Calculations on Ag at the Ti position in Ruddlesden-Popper strontium orthotitanate (1 out of 5) with HSE12s (remark: doubtful) yield a computed largest gap near EF of 1.970 eV. As measured, undoped Sr2TiO4 (I4/mmm) has a band gap of 3.25 eV (powder, photoelectrochemical photocurrent spectrum).